{"compound": "3R-MoSe2", "method": "r²SCAN+rVV10", "phononic thermal conductivity κ_ph parallel to the crystallographic a axis at 300 K from the BTE at the r2SCAN level [W/m·K]": 49.62, "phonon thermal conductivity along b at 300 K from r²SCAN Boltzmann transport calculations [W/m·K]": 49.62, "κ_L along c at 300 K (r2SCAN-BTE) [W/m·K]": 2.51, "Λ at κ_cum/κ_L = 0.5 (r2SCAN phonon BTE, 300 K) [nm]": 122.7, "average LTC at 300 K excluding isotope scattering, from r2SCAN Boltzmann transport calculations [W/m·K]": 37.14, "four-phonon scattering rate of heat-carrying phonons normalized to their total rate at 300 K (Boltzmann equation, r2SCAN functional) [%]": 2.1, "experiment": "MoSe2 (P63/mmc): thermal conductivity 35 W/(m K) (in the basal plane, 295 K, time-domain thermoreflectance), thermal conductivity 2.5 W/(m K) (along c, 295 K, time-domain thermoreflectance)"}
{"compound": "F11Hf2La", "space_group": "No. 72", "method": "r²SCAN+rVV10", "magnetic moment per atom [μB per atom]": 0.00}
{"compound": "kagome-staircase Ni3O8V2", "method": "r²SCAN", "bulk modulus K [GPa]": 146, "experiment": "bulk modulus 139 GPa (orthorhombic kagome staircase, 298 K, third-order Birch-Murnaghan fit, synchrotron X-ray diffraction)"}
{"compound": "Si4W3", "space_group": "No. 139", "method": "r²SCAN", "ΔH_f [eV atom⁻¹]": -0.26}
{"compound": "AsGd4Se3", "space_group": "No. 139", "method": "r²SCAN", "Λ at κ_cum/κ_L = 0.5 (r2SCAN phonon BTE, 300 K) [nm]": 343.0, "four-phonon scattering rate of heat-carrying phonons normalized to their total rate at 300 K (Boltzmann equation, r2SCAN functional) [%]": 13.5}
{"compound": "HfO4V", "space_group": "No. 12", "method": "r²SCAN+U", "modulus of rigidity [GPa]": 53, "Young's modulus [GPa]": 143}
{"compound": "Tc2Al", "space_group": "I4/mmm", "system": "wavelength: 350, thickness: 10", "method": "PBEsol, from the optical spectrum", "Drude plasma energy ħω_p [eV]": 4.93}
{"compound": "(211) HfZn surface", "space_group": "No. 221", "method": "r²SCAN+rVV10", "WF [eV]": 3.97}
{"compound": "CdTe3Zn2", "space_group": "No. 44", "method": "r²SCAN+rVV10", "modulus of rigidity [GPa]": 20, "Young's modulus [GPa]": 54}
{"compound": "LaAs2", "space_group": "P21/c", "system": "start: HSE06", "method": "GW (G₀W₀@HSE06)", "calculated band gap [eV]": 0.57}
{"compound": "Ga4Se3", "space_group": "No. 58", "system": "temperature: 300, bands: hse06, carriers: holes, doping: 19", "method": "r²SCAN's bands fitted to HSE06's (with spin-orbit coupling)", "energy gap E_g of the band structure used, at the HSE06+SOC level [eV]": 1.09}
{"compound": "BNi3", "space_group": "No. 62", "method": "r²SCAN", "magnetic moment per atom [μB per atom]": 0.00}